Simulation summary

At the WC level, Au2Cd2La (space group Fmmm) shows a near-Fermi-level density of states (DOS, window half-width ≈ 0.4 eV) of 0.522 states/eV per atom.

At the PET-OMat-S (machine-learned potential) level, YZr2Rh3 (space group P4/mmm) shows a lowest zone-centre optic mode frequency (negative when imaginary) of 55.54 1/cm.

At the revPBE0 level, AgLaO3 (space group Ama2) shows a ΘD (elastic) of 372.8 K.

At the vdW-DF level, AuBi2Ga (space group R3m) shows a cell volume per atom of 36.5 A^3/atom.

According to r²SCAN, ThCr2Si2-type GdIr2Si2 (+2% biaxial strain in the (001) plane, other dimensions held) has a calculated band gap of 0.00 eV.

According to rev-vdW-DF2, CNS2Y4 (space group P2/m) has a calculated band gap of 0.00 eV.

At the PBEsol+D3 level, Ga2GeSe (space group I-42d) shows a calculated band gap of 0.44 eV.

According to DSH, CsSbSe2 (space group R3m) has a calculated band gap of 1.15 eV.

According to GGA-PBEsol, AlGaLaMn2Si (space group P4mm) (remark: without LO-TO splitting) has a highest phonon wavenumber at q = 0 (without LO–TO splitting) of 519 1/cm.

At the rigid-ion Morse (force field) level, rock-salt strontium monoxide (at 12 GPa) shows a cell volume per atom of 15.1 A^3/atom. When SrO (Fm-3m) at ambient pressure is measured, the volume is 14.99 Å³/atom (diffraction).

According to rSCAN, Pd3Se2 (space group R32) has a near-Fermi-level density of states (DOS, window half-width ≈ 0.2 eV) of 0.366 states/eV per atom.

At the SevenNet-l3i5 (machine-learned potential) level, Ir2Mn (space group Cmmm) (+3.6% uniaxial strain along [010]) shows a strain energy of 13.66 meV per atom and a uniaxial normal stress (compression negative) of 9.060 GPa.

According to AM05, Sc2CH2 (space group P-3m1) (+1% biaxial strain in the (0001) plane) (remark: without LO-TO splitting) has a highest phonon wavenumber at q = 0 (without LO–TO splitting) of 1133 1/cm.

According to mBEEF, Y3PdGa2 (space group P4/mmm) has a heat of formation of -0.77 eV atom⁻¹.

According to optB86b-vdW, GeMn2Pd2Si3Sr2 (space group C2) (remark: doubtful: it includes the strain energy of another functional's geometry) has a heat of formation of -0.52 eV atom⁻¹.

At the LDA+SOC level, AsIrPd5 (space group P4/mmm) shows a near-Fermi-level density of states (DOS, window half-width ≈ 0.2 eV) of 1.129 states/eV per atom and a maximum spin magnetic moment on a single atom of 0.009 μB.

According to PBEsol+SOC, Ag3DyGa2 (space group P6/mmm) (on the lattice of DyCu3Ga2) (remark: doubtful) has a near-Fermi-level density of states (DOS, window half-width ≈ 0.2 eV) of 1.296 states/eV per atom.

At the GGA-PBEsol level, FeNi2Te4 (space group C2/m) (+2% biaxial strain in the (001) plane) shows a lowest zone-centre optic mode frequency (negative when imaginary) of 53.85 1/cm.

At the DFT-LDA level, AlIn2N4Sc (space group Cmmm) shows a cell volume per atom of 10.9 A^3/atom.

At the r²SCAN level, Br4Cl2HfRb2 (space group C2/m) shows a direction-averaged optical dielectric constant of 3.007 and a polarization-averaged long-wavelength refractive index of 1.734.

At the PET-OMAD-S (machine-learned potential) level, TlInBr2Cl (space group P1) shows a shear modulus (VRH average) of 4.95 GPa, a Hill-averaged Young's modulus of 13.62 GPa, a highest phonon frequency at q = 0 for the cell used in the calculation of 218.3 1/cm, an energy of mixing ΔE_mix (reference states: TlInCl3 and TlInBr3, both in space group R3) of 1.795 meV per atom, a Poisson's ratio (Hill) of 0.376 and a polycrystalline P-wave velocity of 2.220 km s⁻¹.

According to GGA-PBEsol, Li2SbTl (space group Fm-3m) has a cell volume per atom of 21.0 A^3/atom.

According to rVV10, Sn2TiS6 (space group C2/m) has a theoretical density of 3.916 g/cc, a nearest-neighbor distance averaged over all atoms of 2.536 angstrom, a cell length a of 13.13 angstrom, a cell parameter along the b axis of 3.641 angstrom, a c of 8.718 angstrom and a conventional unit cell angle β of 103.7 °.

According to HSE, BiCoS (space group Pmn21) (+0.75% biaxial strain in the (010) plane) has a lowest zone-centre optic mode frequency (negative when imaginary) of 89.67 1/cm.

At the r²SCAN+rVV10 level, Cl6Fr2InTl3 (space group Amm2) shows a heat of formation of -1.46 eV atom⁻¹.

At the r²SCAN level, AsAuCs2 (space group Cmcm) (at 2 GPa) shows a lowest zone-centre optic mode frequency (negative when imaginary) of 41.20 1/cm.

According to PET-MAD-S 1.6 (machine-learned potential), AgI2Li4N (space group Immm) has a heat of formation of -0.86 eV atom⁻¹.

According to r²SCAN, KS3Sn (space group P-1) (remark: without LO-TO splitting) has a highest phonon wavenumber at q = 0 (without LO–TO splitting) of 469 1/cm.

According to MACE-MPA-0 (machine-learned potential), Nb2Si6Ta (space group C222) has a bulk elastic modulus of 238 GPa.

At the PET-OMat-S (machine-learned potential) level, Al3Fe6Si2V (space group Cmmm) (remark: without LO-TO splitting) shows a highest phonon wavenumber at q = 0 (without LO–TO splitting) of 392 1/cm.

According to r²SCAN, O8Sc4Ti (space group C2/m) (-0.75% biaxial strain in the (010) plane) has a calculated band gap of 3.21 eV.

At the r²SCAN level, calcium disulphide (space group I4/mcm) shows a cell volume per atom of 21.0 A^3/atom.